First-principles data

PBEsol run on BN [No. 187], freestanding sheet, 3L finished: average electron effective mass = 0.52 m₀
r2SCAN run on In2GaAs3 [Cm] (remark: doubtful: the gap is so narrow that the bands may be inverted) finished: hole conductivity effective mass (directional harmonic mean) = 0.047 m₀
rVV10 run on ordered Sn0.5Ge0.5 [No. 119] finished: volume = 30.6 Å3/atom
PBE run on rock-salt NbC [No. 225], (001) facet, thickness t = 6.7 Å finished: electron work function = 3.50 eV [measured: NbC (Fm-3m): work function 3.8 eV]
r²SCAN+rVV10 run on 3R-WS2 [No. 160], freestanding sheet, 1-layer slab finished: theoretical lowest direct bandgap = 2.056 eV [measured: bulk WS2 (3R, R3m): smallest direct gap 2.06 eV (77 K, A exciton transition energy, exciton binding not added)]
rSCAN run on Nb4AsP3 [C2], Si substituting for P (site 1 of 2), 16.7% Si (remark: doubtful: the average over energy may be far from the value at the Fermi level itself, and can even change the other way) finished: near-Fermi-level density of states (DOS, window half-width ≈ 0.4 eV) = 0.347 states/eV per atom
r2SCAN run on Mn [No. 225] (remark: doubtful) finished: near-Fermi-level density of states (DOS, window half-width ≈ 0.4 eV) = 1.392 states/eV per atom
r2SCAN run on Ta2WSi6 [C222], (001) surface, 13.0 Å film (remark: doubtful: it includes the strain energy of another functional's geometry) finished: surface energy σ = 2.34 J/m^2
PET-OMat-S (machine-learned potential) run on Al3Cu2 [No. 164], In-for-Cu substitution (InCu), 1/12 substitution finished: energy of substitution = 2.49 eV
PBEsol run on Hg2SSe [Cm], (010) surface, 8.5 Å film finished: surface energy σ = 0.17 J/m^2
TPSS run on rutile GeO2 [P42/mnm], (100) surface, 11.0 Å film (remark: doubtful: it includes the strain energy of another functional's geometry) finished: surface energy σ = 0.92 J/m^2
PBEsol run on CoIrGe2 [No. 4], (100) facet, thickness t = 14.2 Å finished: electron work function = 4.70 eV
PBEsol run on GaAl2As3 [Immm], (001) surface, 11.2 Å film finished: mean nearest-neighbor separation = 2.538 Å, slab thickness d between the centres of the outermost atoms = 9.740 Å, shortest nearest-neighbor distance = 2.492 Å
SevenNet-0 (machine-learned potential) run on Al2Sc4YN7 [No. 8] finished: Voigt–Reuss–Hill shear modulus = 106.5 GPa, VRH Young's modulus = 269.8 GPa, highest Gamma-point phonon wavenumber of the calculated cell = 708.6 cm^-1, VRH Poisson's ratio = 0.267, longitudinal sound velocity vl (polycrystalline) = 8.685 km s⁻¹, polycrystalline transverse sound velocity = 4.901 km s⁻¹
PBE run on WNb [No. 65], neutral W-site vacancy (VW), simulation box of 32 atoms finished: near-Fermi-level density of states (DOS, window half-width ≈ 0.4 eV) = 0.790 states/eV per atom
PET-MAD-S 1.6 (machine-learned potential) run on Y2Sc3InAl2N8 [Pm] finished: E_form = -1.57 eV/atom
PBE run on TiSi, (010) film, about 7 Å thick, with C for the outermost Si finished: electron work function = 2.91 eV
HSE06@PBE run on Ga2AsP [Cm], (010) surface, 11.7 Å film finished: theoretical Eg = 1.89 eV [measured: bulk GaP0.5As0.5 (alloy, F-43m): band gap 2.05 eV]
LDA run on ThSiO4 [No. 141], (110) facet, thickness t = 12.6 Å (remark: doubtful: it includes the strain energy of another functional's geometry) finished: surface energy σ = 1.36 J/m^2
LDA run on ordered PbS0.5Te0.5 [No. 166], (11-20) facet, thickness t = 6.7 Å finished: electron work function = 4.55 eV
r2SCAN run on ordered Cd0.5Zn0.5S [No. 160], (11-20) facet, thickness t = 7.9 Å finished: theoretical lowest direct bandgap = 2.442 eV
PBEsol run on FeB-type LaSi, (010) facet, thickness t = 4.0 Å finished: ionization potential (IP) = 2.65 eV
LDA run on AlScInN3 [No. 156], neutral Al-on-In antisite (AlIn), 24-atom simulation cell, with respect to the elemental phases (remark: doubtful: it includes the strain energy of another functional's geometry) finished: defect formation enthalpy ΔHf = -2.30 eV
PBEsol run on Ag2Pd [No. 12], (100) facet, thickness t = 4.2 Å finished: electron work function = 4.60 eV
PBEsol run on ordered Hf0.5Ti0.5WSi2 [No. 6], As-for-Si substitution (AsSi) (site 1 of 8), 1/16 substitution finished: near-Fermi-level density of states (DOS, window half-width ≈ 0.4 eV) = 0.531 states/eV per atom
PBE run on ordered Sc0.75Al0.25N [No. 65], Ge-for-N substitution (GeN) (next to 1 Al and 5 Sc), 1/16 substitution (remark: doubtful: it includes the strain energy of another functional's geometry) finished: energy of substitution = 7.17 eV
WC run on Ni3CoB2 [No. 42], (110) facet, thickness t = 7.2 Å finished: electron work function = 4.67 eV
HSE06@PBE run on chalcopyrite AlAgS2 finished: theoretical largest energy gap near the Fermi level = 3.110 eV, theoretical occupied-unoccupied gap = 3.110 eV [measured: band gap 3.13 eV (single crystal, room-temperature gap)]
PW91 run on Ga2TeSe [R3m], sheet, 3 layers (remark: doubtful) finished: conduction band minimum below the vacuum level = 4.90 eV
PBEsol run on ordered In0.5Ga0.5As [No. 156], (11-20) facet, thickness t = 6.2 Å finished: conduction band minimum below the vacuum level = 4.40 eV
r²SCAN+rVV10 run on chalcopyrite InCuSe2 finished: Voigt–Reuss–Hill shear modulus = 22.86 GPa, VRH Young's modulus = 61.36 GPa, C11 = 82.33 GPa, C12 = 55.68 GPa, C13 = 55.94 GPa, C33 = 83.28 GPa [measured: shear modulus 21.81 GPa (polycrystal, 295 K, from pulse-echo speeds of sound), Young's modulus 68.8 GPa (chalcopyrite, ultrasound)]
HSE06@PBE run on SnO2 [P3221], (0001) surface, 10.6 Å film finished: theoretical lowest direct bandgap = 3.281 eV [measured: bulk SnO2 (P42/mnm): band gap 3.6 eV (bulk)]